DFT results

According to DFT-PBE, PbLaCa2N in P4/mmm has an average volume per atom of 25.1 Å3/atom.
According to DFT-PBE, In2WO4 in Fd-3m has an average volume per atom of 19.4 Å3/atom.
At the r2SCAN+rVV10 level, Al2FeMn5 in Amm2 shows an average volume per atom of 13.3 Å3/atom.
At the r2SCAN+rVV10 level, Tl2CuNiF6 in P4/mbm shows an average volume per atom of 13.6 Å3/atom.
According to DFT-PBE, SnMnAg2Se4 in Pmn21 has an average volume per atom of 27.5 Å3/atom.
According to r2SCAN+rVV10, KBO2 in R-3c has an average volume per atom of 13.8 Å3/atom. When KBO2 (R-3c) is measured, the volume is 14.37 Å³/atom (diffraction).
At the DFT (r2SCAN) level, sodium bismuthate in R3c shows an average volume per atom of 13.2 Å3/atom. In experiments on NaBiO3 (R-3), the volume is 14.31 Å³/atom (diffraction).
At the DFT (r2SCAN) level, AuCuGd2Ge2 in Pmc21 shows an average volume per atom of 20.4 Å3/atom.
According to DFT (r2SCAN), Lu2Ni2Ga in Immm has an average volume per atom of 17.2 Å3/atom.
According to DFT (r2SCAN), MgPoF6 in R-3 has an average volume per atom of 14.8 Å3/atom.
At the DFT-PBE level, SnPdEr in Pnma shows an average volume per atom of 21.9 Å3/atom.
According to DFT (r2SCAN), CoLaGe2 in Cmcm has an average volume per atom of 19.2 Å3/atom.
At the r2SCAN+D3 level, Al5Lu3C6 in P3m1 shows an average volume per atom of 12.5 Å3/atom.
At the DFT (r2SCAN) level, orthorhombic SrPbO3 in Pnma shows an average volume per atom of 14.8 Å3/atom. In the lab, it shows a volume of 14.54 Å³/atom (diffraction).
At the DFT (r2SCAN) level, ScVAl4 in F-43m (no spin) shows an average volume per atom of 16.2 Å3/atom.
At the DFT (r2SCAN) level, RuPS in P21/c shows an average volume per atom of 15.0 Å3/atom.